Simulation summary

Calculations on Gd3La5Ir2Pb2 (F-43m) with PBE+U yield a V/N of 30 Å³/atom.
With DFT-LDA, we obtain for Zn5S2Se2Te (I-4m2) (+2% uniaxial strain along [001]) a V/N of 22 Å³/atom.
With DFT (PBEsol), we obtain for Zn3PSb (Pmm2) (+1.2% biaxial strain in the (001) plane) a V/N of 21 Å³/atom.
Measurements on Pd (Fm-3m) find a volume of 14.75 Å³/atom (diffraction). Calculations on palladium (Fm$\bar{3}$m, #225) with DFT-LDA yield a V/N of 14 Å³/atom.
When TlF (Pma2) is measured, the volume is 20.52 Å³/atom (diffraction). Calculations on TlF (Pm-3m) with DFT (PBE) yield a V/N of 20 Å³/atom.
With DFT (r2SCAN), we obtain for Ti$_3$HfCN$_3$ (R3m, #160) (ε$_{biax}$ = +3% in the (0001) plane) a V/N of 11 Å³/atom.
Calculations on GeTiO$_4$ (P$\bar{3}$m1, #164) ([11$\bar{2}$0] axis strained uniaxially by +0.75%) with MACE-MPA-0 (machine-learned potential) yield a V/N of 23 Å³/atom.
Calculations on KScNb$_2$O$_6$ (P4/mmm, #123) with DFT (PBE) yield a V/N of 13 Å³/atom.
Calculations on HgCdSe$_2$ (P3m1, #156) with Stillinger-Weber (force field) yield a V/N of 28 Å³/atom.
In the lab, NbC (Fm-3m) shows a volume of 11.16 Å³/atom (diffraction). With DFT-LDA, we obtain for columbium carbide (P$\bar{6}$m2, #187) a V/N of 11 Å³/atom.
Calculations on K2CdF2Cl2 (P4/mmm) with r2SCAN+D3(BJ) yield a V/N of 25 Å³/atom.
Calculations on Sn$_2$Ge$_3$ (R$\bar{3}$m, #166) (ε$_{biax}$ = +1.6% in the (0001) plane) with DFT (PBE) yield a V/N of 30 Å³/atom.
With DFT-LDA, we obtain for CrMnB8 (C2/m) a V/N of 7 Å³/atom.
Calculations on CdSnO$_2$ (P4mm, #99) with PBE+D3(BJ) yield a V/N of 17 Å³/atom.
With PET-OMAD-S (machine-learned potential), we obtain for ZrTi$_6$PtSi$_8$ (Pm, #6) (at 2.5 GPa) a V/N of 15 Å³/atom.
With SevenNet-l3i5 (machine-learned potential), we obtain for Co$_2$Ni$_3$Si$_{10}$ (R$\bar{3}$m, #166) (ε$_{biax}$ = +0.8% in the (0001) plane) a V/N of 13 Å³/atom.
With DFT (PBE), we obtain for MgNd10FeSb4 (I422) a V/N of 30 Å³/atom.
Calculations on lithium indate (I4$_1$/amd, #141) ([001] axis strained uniaxially by -1%) with DFT (PBE) yield a V/N of 12 Å³/atom.
With MACE-MPA-0 (machine-learned potential), we obtain for Pd4Au3Ag (C2/m) (+3% biaxial strain in the (100) plane) a V/N of 17 Å³/atom.
With PBE+D3(BJ), we obtain for NbWSn2S8 (Cm) (+2% uniaxial strain along [100]) a V/N of 21 Å³/atom.
Calculations on Sr$_2$RuO$_2$S$_2$ (Imm2, #44) with DFT (r2SCAN) yield a V/N of 18 Å³/atom.
With DFT (r2SCAN), we obtain for zincblende SiGe (F$\bar{4}$3m, #216) a V/N of 21 Å³/atom.
Calculations on PtCoNi$_2$Ge$_2$Si$_2$ (Pm, #6) with rSCAN yield a V/N of 13 Å³/atom.
Calculations on LuAgSn (P$\bar{6}$2m, #189) with DFT (r2SCAN) yield a V/N of 23 Å³/atom.
Experiment gives HfN (Fm-3m) a volume of 11.53 Å³/atom (diffraction). With optB88-vdW, we obtain for rock-salt HfN (Fm-3m) a V/N of 12 Å³/atom.
With vdW-DF-C09, we obtain for silicon ditelluride (P$\bar{3}$m1, #164) a V/N of 28 Å³/atom.
With DFT (PBE), we obtain for gamma′-Fe$_4$C (Pm$\bar{3}$m, #221) (spins antiparallel between neighbouring (111) planes) a V/N of 11 Å³/atom.
Calculations on MnNiP2S6 (C2) (-1.2% biaxial strain in the (001) plane) with rev-vdW-DF2 yield a V/N of 19 Å³/atom.
In the lab, unstrained La3AgSiS7 (P63) shows a volume of 22.67 Å³/atom (293 K, diffraction). Calculations on La3AgSiS7 (P63) (-0.5% biaxial strain in the (0001) plane) with DFT (PBE) yield a V/N of 23 Å³/atom.
In the lab, VSi2 (P6222) shows a volume of 12.82 Å³/atom (diffraction). Calculations on hexagonal vanadium disilicide with DFT-LDA yield a V/N of 12 Å³/atom.
Calculations on AlInGa4As6 (#8) with DFT (PBEsol) yield a V/N of 24 Å³/atom.
Calculations on antimony(V) fluoride (P6$_3$/mmc, #194) with rev-vdW-DF2 yield a V/N of 17 Å³/atom.